DFT results

HSE12 run on chalcopyrite ZnSnSb2, substitutional Ge on the Sn site, site fraction 1/10 finished: calculated largest spacing between adjacent energy levels near the Fermi level = 0.891 eV, calculated occupied-unoccupied gap = 0.891 eV; vs measured: undoped ZnSnSb2 (chalcopyrite, I-42d): band gap = 0.4 eV
DD-r2SCANH run on CsNaPtAs2 in C2/c finished: calculated largest spacing between adjacent energy levels near the Fermi level = 1.372 eV, calculated occupied-unoccupied gap = 1.372 eV
HSE06+D3(BJ) run on Ge2VF8 in C2/m, neutral F vacancy (next to 1 Ge), supercell size: 33 atoms (remark: doubtful) finished: calculated largest spacing between adjacent energy levels near the Fermi level = 1.446 eV
HSE06 run on Cs2NaAlF6 in Fm-3m finished: calculated largest spacing between adjacent energy levels near the Fermi level = 9.199 eV, calculated occupied-unoccupied gap = 9.199 eV
HSE06 run on BaSe3 in Cmcm, I substituting for Se (5-fold site), 1 in 24 finished: calculated largest spacing between adjacent energy levels near the Fermi level = 1.053 eV, calculated occupied-unoccupied gap = 0.000 eV; vs measured: undoped BaSe3 (P-421m): band gap = 1.6 eV (powder, optical absorption edge)
HSE06 run on NaMnO4 in P21/c finished: calculated largest spacing between adjacent energy levels near the Fermi level = 3.163 eV, calculated occupied-unoccupied gap = 3.163 eV
DD-r2SCANH run on In2Al2PSb3 in P-4m2, substitutional As on the P site, site fraction 1/4 finished: calculated largest spacing between adjacent energy levels near the Fermi level = 1.010 eV, calculated occupied-unoccupied gap = 1.010 eV
HSE06 run on MgAl2GeN4 in Pm finished: calculated largest spacing between adjacent energy levels near the Fermi level = 3.672 eV, calculated occupied-unoccupied gap = 3.672 eV
r2SCAN run on CdHgS2 in Pmc21, As substituting for S (site 2 of 2), 1 in 16 finished: calculated largest spacing between adjacent energy levels near the Fermi level = 0.531 eV, calculated occupied-unoccupied gap = 0.000 eV
BLYP+D3 run on HP2-SiS2, substitutional Li on the Si site (site 2 of 3), site fraction 1/12 finished: calculated largest spacing between adjacent energy levels near the Fermi level = 1.562 eV, calculated occupied-unoccupied gap = 0.548 eV
HSE06 run on PbHfO3 in R3m, neutral O vacancy, 35-atom cell finished: calculated largest spacing between adjacent energy levels near the Fermi level = 1.876 eV, calculated occupied-unoccupied gap = 1.721 eV; vs measured: undoped PbHfO3 (perovskite, Pbam): band gap = 3.4 eV (optical measurement)
PBEsol run on Ca4OCl6 in P63mc, substitutional S on the O site, site fraction 1/4 finished: calculated largest spacing between adjacent energy levels near the Fermi level = 4.360 eV, calculated occupied-unoccupied gap = 4.360 eV
ωB97X run on RbSe in P31m, substitutional Te on the Se site (site 2 of 2), site fraction 1/18 finished: calculated largest spacing between adjacent energy levels near the Fermi level = 6.235 eV, calculated occupied-unoccupied gap = 6.235 eV
Hartree-Fock run on CaMoSiO5 in C2/c (remark: doubtful) finished: calculated largest spacing between adjacent energy levels near the Fermi level = 9.907 eV, calculated occupied-unoccupied gap = 9.907 eV
HISS run on NaAlP2S6 in Fdd2 finished: calculated largest spacing between adjacent energy levels near the Fermi level = 4.252 eV, calculated occupied-unoccupied gap = 4.252 eV
HSE06 run on wolframite-type MgMoO4 in P2/c, substitutional Sc on the Mg site, site fraction 1/4 finished: calculated largest spacing between adjacent energy levels near the Fermi level = 2.856 eV, calculated occupied-unoccupied gap = 0.701 eV, total magnetization of the cell = 1 μB, maximum site-projected spin moment = 0.347 μB; vs measured: undoped MgMoO4 (C2/m): band gap = 4.97 eV (single crystal, optical absorption edge)
HSE06 run on NiCN2 in Cmcm, neutral Ni vacancy, supercell size: 32 atoms finished: calculated largest spacing between adjacent energy levels near the Fermi level = 1.859 eV, calculated occupied-unoccupied gap = 0.000 eV, maximum site-projected spin moment = 1.593 μB
HSE06 run on Li2BaSrSb2 in P-3m1 finished: calculated largest spacing between adjacent energy levels near the Fermi level = 1.209 eV, calculated occupied-unoccupied gap = 1.209 eV
HISS run on CaPb2Br6, neutral Br vacancy (next to 1 Ca and 2 Pb) in a sheet, supercell size: 27 atoms finished: calculated largest spacing between adjacent energy levels near the Fermi level = 2.381 eV, calculated occupied-unoccupied gap = 1.142 eV, total magnetization of the cell = 1 μB, maximum site-projected spin moment = 0.182 μB
r2SCAN+rVV10 run on Fr2AgInCl6 in Fm-3m finished: calculated largest spacing between adjacent energy levels near the Fermi level = 1.552 eV, calculated occupied-unoccupied gap = 1.552 eV
DSH run on HfNH in F-43m finished: calculated largest spacing between adjacent energy levels near the Fermi level = 3.000 eV, calculated occupied-unoccupied gap = 3.000 eV
HSE06 run on ZnGaAlS4 in I-4, Tl substituting for Zn, 1 in 5 finished: calculated largest spacing between adjacent energy levels near the Fermi level = 1.681 eV, calculated occupied-unoccupied gap = 0.791 eV, total magnetization of the cell = 1 μB, maximum site-projected spin moment = 0.231 μB
PBEsol run on In8P7As in Amm2, neutral In vacancy (site 2 of 6), supercell size: 32 atoms (remark: doubtful) finished: calculated largest spacing between adjacent energy levels near the Fermi level = 0.424 eV
r2SCAN run on K3TeH in Pm-3m finished: calculated largest spacing between adjacent energy levels near the Fermi level = 3.502 eV, calculated occupied-unoccupied gap = 3.502 eV
HSE06 run on HgZn4S4Se in R3m, substitutional Cd on the Hg site, site fraction 1/4 finished: calculated largest spacing between adjacent energy levels near the Fermi level = 2.025 eV, calculated occupied-unoccupied gap = 2.025 eV
GFN1-xTB (tight binding) run on Ge2Si9C in Cm finished: calculated largest spacing between adjacent energy levels near the Fermi level = 0.203 eV, calculated occupied-unoccupied gap = 0.203 eV
PBEsol run on Hg2AsCl2 in C2/m finished: calculated largest spacing between adjacent energy levels near the Fermi level = 1.351 eV, calculated occupied-unoccupied gap = 1.351 eV
RS-DDH run on Rb2As3 in Fmmm finished: calculated largest spacing between adjacent energy levels near the Fermi level = 1.325 eV, calculated occupied-unoccupied gap = 1.325 eV
SCAN run on In4Al4P3As5 in Cm finished: calculated largest spacing between adjacent energy levels near the Fermi level = 1.239 eV, calculated occupied-unoccupied gap = 1.239 eV
HSE06 run on Sc2GeTe4 in C2/m, substitutional Pb on the Ge site, site fraction 1/5 finished: calculated largest spacing between adjacent energy levels near the Fermi level = 0.833 eV, calculated occupied-unoccupied gap = 0.833 eV
HSE06 run on chalcopyrite CuGaS2, substitutional Zr on the Cu site, site fraction 1/8 finished: calculated largest spacing between adjacent energy levels near the Fermi level = 1.603 eV, calculated occupied-unoccupied gap = 0.000 eV, maximum site-projected spin moment = 0.599 μB; vs measured: undoped CuGaS2 (chalcopyrite, I-42d): band gap = 2.5 eV
HSE06+D3(BJ) run on InGa2TeSe2 in P1, neutral Te vacancy (next to 3 Ga), supercell size: 36 atoms finished: calculated largest spacing between adjacent energy levels near the Fermi level = 1.070 eV, calculated occupied-unoccupied gap = 1.070 eV